CoNiGe2Si2 (R3m) | DFT-PBE (remark: doubtful: it includes the strain energy of another functional's geometry) | formation energy per atom -0.25 eV atom⁻¹
CsRbSnBr$_2$I$_4$ (No. 8) | SevenNet-0+D3(BJ) (machine-learned potential) (remark: doubtful: the cell and its end members may not have kept one structure) | mixing energy relative to Cs$_2$SnBr$_2$I$_4$ and Rb$_2$SnBr$_2$I$_4$ in the Imm2 structure 0.279 meV atom⁻¹
NiCo$_2$S$_4$ (No. 141) | MS2 | mean density of states in a window of roughly ±0.4 eV centred on E$_F$ 0.531 states/eV per atom
thortveitite-type In$_2$Ge$_2$O$_7$, (110) face, t$_{film}$ = 15.7 Å | DFT-PBEsol | average nearest-neighbor distance 1.827 angstrom | film thickness measured between the outermost atomic centers 15.09 angstrom | separation of the closest pair of atoms 1.726 angstrom
β-Si$_3$N$_4$, (0001) face, t$_{film}$ = 5.9 Å | DFT-PBE | electron affinity 3.95 eV [measured: Si3N4 (amorphous): electron affinity = 2.1 eV]
CrB-type CaSi (Cmcm), (100) surface, 9.0 Å film | DFT-r2SCAN | mean density of states in a window of roughly ±0.2 eV centred on E$_F$ 0.483 states/eV per atom
InGa3Se3S (P3m1), Pb substituting for In, 1 in 4 | PBE+D3(BJ) | a-axis length 3.803 angstrom | c 16.09 angstrom | average distance from the dopant site to its 4 nearest neighbors 2.773 angstrom | relative change in volume per atom 1.178 %
monoclinic NaNiO$_2$ | DFT-PBEsol | mean density of states in a window of roughly ±0.2 eV centred on E$_F$ 0.251 states/eV per atom | average Fermi velocity 1.375 10⁵ m/s | spin polarisation near the Fermi level 87.06 % | largest atomic spin magnetic moment 0.701 Bohr magnetons [measured: ordered moment = 1 μB (monoclinic Jahn-Teller distorted layered structure, powder, for Ni, neutron diffraction)]
ilmenite CdSnO3 (R-3), (11-20) surface, 11.0 Å film | AM05 | calculated minimum direct energy gap 1.106 eV [measured: bulk CdSnO3 (ilmenite, R-3): band gap = 3.07 eV]
Cd2ZrO4 (Fd-3m), neutral O vacancy, 28-atom cell, from the pure elements | MACE-MPA-0 (machine-learned potential) | defect formation enthalpy ΔH$_f$ 4.48 eV
La$_3$Sc, (0001)-oriented film, ~8 Å thick, outermost La replaced by Lu | DFT-PBE | calculated band gap E$_g$ 0.00 eV
Fe4Ni (I4/mmm) | EAM (force field) | elastic tensor component C$_{44}$ 157.2 GPa
Ge2S3Se (P1) | DFT-PBEsol | direction-averaged optical dielectric constant 6.578 | long-wavelength refractive index n$_∞$ averaged over polarisation directions 2.565
La$_2$Co$_2$O$_3$Se$_2$ (No. 139), (100) face, t$_{film}$ = 4.0 Å | DFT-PBEsol (remark: not the ground state) | workfunction 4.39 eV
InGaO$_3$ (No. 148), (0001) face, t$_{film}$ = 14.1 Å | PBE+D3 | calculated band gap E$_g$ 1.78 eV [measured: bulk InGaO3 (β-Ga2O3 type, C2/m): band gap = 3.3 eV (approximate)]
CsCl-type CoGa, Al substitutional on Ga (Al$_\text{Ga}$), site fraction 1/16 | DFT-PBE | cell spin magnetic moment 0.795 Bohr magnetons | largest atomic spin magnetic moment 0.057 Bohr magnetons
ordered Sn$_{0.5}$Si$_{0.5}$O$_2$ (No. 18), (010) face, t$_{film}$ = 4.9 Å | r²SCAN+rVV10 | ionization potential 8.43 eV
tetragonal WSi2 (I4/mmm), (001) surface, 7.8 Å film | DFT-PBEsol | workfunction 4.57 eV [measured: WSi2 (I4/mmm): work function = 4.62 eV]
α-Ti (No. 194), (10$\bar{1}$0) face, t$_{film}$ = 5.1 Å | DFT-PBE | workfunction 3.97 eV [measured: Ti (P63/mmc): work function = 4.17 eV (photoelectric)]
ordered SnS$_{0.5}$Se$_{0.5}$ (No. 31), (100) face, t$_{film}$ = 4.1 Å | DFT-HSE06 | calculated minimum direct energy gap 1.603 eV
Co$_3$PtPd$_8$Ni$_4$ (No. 160) | MACE-MPA-0 (machine-learned potential) | G$_{VRH}$ 69.85 GPa | aggregate Young's modulus Y (VRH) 185.5 GPa | elastic tensor component C$_{11}$ 296.2 GPa | elastic tensor component C$_{12}$ 133.8 GPa | elastic tensor component C$_{13}$ 110.6 GPa | elastic tensor component C$_{33}$ 312.3 GPa
MgCdZn$_4$O$_6$ (No. 156), N substitutional on O (N$_\text{O}$) (site 3 of 6), site fraction 1/18 | MACE-MPA-0+D3(BJ) (machine-learned potential) | energy of substitution 4.32 eV
YMnAl (No. 129), (100) face, t$_{film}$ = 6.3 Å | DFT (LDA) | net magnetization 0.72 μB per atom
LaAlO$_3$ (No. 74), Zn substitutional on Al (Zn$_\text{Al}$), 25% Zn doping | DFT-r2SCAN | a-axis length 5.380 angstrom | lattice constant b 7.664 angstrom | c 5.460 angstrom | average distance from the dopant site to its 6 nearest neighbors 2.016 angstrom | relative change in volume per atom 3.479 %
diamond cubic Si (Fd-3m), (111) surface, 12.6 Å film, hydrogen-capped | DFT-PBEsol | electron affinity 3.87 eV
anatase TiO2 (I41/amd) | DFT-PBEsol | calculated max. energy gap near E$_F$ 2.103 eV | calculated HOMO-LUMO gap 2.103 eV [measured: band gap = 3.21 eV (anatase)]
KAu5 (P6/mmm), Rb substituting for K, 1 in 6 | MS2 | mean density of states in a window of roughly ±0.4 eV centred on E$_F$ 0.224 states/eV per atom
ScInSe$_3$ (No. 156) | PBE+D3(BJ) | conduction-band effective mass 0.18 m0
ordered Ge$_{0.375}$Si$_{0.625}$ (No. 25), Sn substitutional on Ge (Sn$_\text{Ge}$) (site 1 of 3), site fraction 1/12 | DFT (LDA) (remark: doubtful: it includes the strain energy of another functional's geometry) | energy of substitution 0.44 eV
ordered ZnS$_{0.6}$Se$_{0.4}$ (No. 160), (11$\bar{2}$0) face, t$_{film}$ = 3.9 Å | DFT-PBE | surface energy per unit area 0.25 J/m²
As$_4$P$_3$I$_3$ (No. 8) | PET-OMat-S+D3(BJ) (machine-learned potential) | G$_{VRH}$ 14.49 GPa | aggregate Young's modulus Y (VRH) 37.22 GPa | Poisson's ratio (Hill) 0.284
WMo2ReSe8 (Pmm2) | PBE+D3(BJ) | a-axis length 3.256 angstrom | lattice constant b 12.76 angstrom | c 5.677 angstrom | calculated density 8.401 g/cm³ | average nearest-neighbor distance 2.522 angstrom | avg. distance from Mo to its 6 NNs 2.538 angstrom